Simulation summary

- AgMg2AlS4 (I-42m, tetragonal), (101) facet: DFT-r2SCAN (remark: may be polar) E_surf 0.89 J m-2
- FeOCl-type zirconium nitride iodide: rev-vdW-DF2 enthalpy of formation -1.51 eV atom⁻¹
- AcCrO3 (Pm-3m, cubic): DFT-r2SCAN bulk modulus B0 195 GPa
- LuBi3O6 (R3, rhombohedral): HSEsol theoretical Eg^dir 3.43 eV, crystal density 9.79 g/cm^3, energy above the convex hull of competing phases 73 meV per atom
- Ba4SrSn5O15 (P4/mmm), (001) surface: DFT-r2SCAN E_surf 1.19 J m-2
- K3Mo2O7Br (P63/mmc, hexagonal): r2SCAN+rVV10 enthalpy of formation -2.13 eV atom⁻¹
- Cs2SnSi3As6 (C2/c): DFT-r2SCAN net spin moment 0.00 μB/atom
- rutile germanium oxide: B3LYP optical dielectric constant 3.94, frequency of the lowest Γ-point optical mode 177 cm^-1, maximum zone-center phonon frequency with LO-TO splitting 835 cm^-1; vs experiment: electronic permittivity 4.1 (in the basal plane)
- La3Ga3Cr2O12 (Ia-3d, cubic): DFT-r2SCAN net spin moment 0.00 μB/atom
- BaCaSi4 (I-4m2, tetragonal), (110) facet: DFT-r2SCAN E_surf 0.59 J m-2
- Al2Zr2GeO6(BO3)2 (C2, monoclinic), temperature: 300: Boltzmann equation in the hybrid HSE06 average lattice thermal conductivity at room temperature from the Boltzmann transport equation (HSE06) 8.96 W/(m K), smallest principal value of the lattice thermal conductivity tensor at room temperature (HSE06) 8.20 W/(m K), ratio of κL along the most conductive direction to that along the least conductive at room temperature (Boltzmann transport, HSE06) 1.19, phonon ⟨Γ/ω⟩ at room temperature (HSE06, BTE) 1.25 %, fractional contribution of the wave-like channel to κph at room temperature (BTE, HSE06 force constants) 5.30 %
- β-stannous sulfide: HSE06+D3 V/N 22.6 A^3/atom; vs experiment: SnS (Pnma): volume 24.19 Å³/atom (diffraction)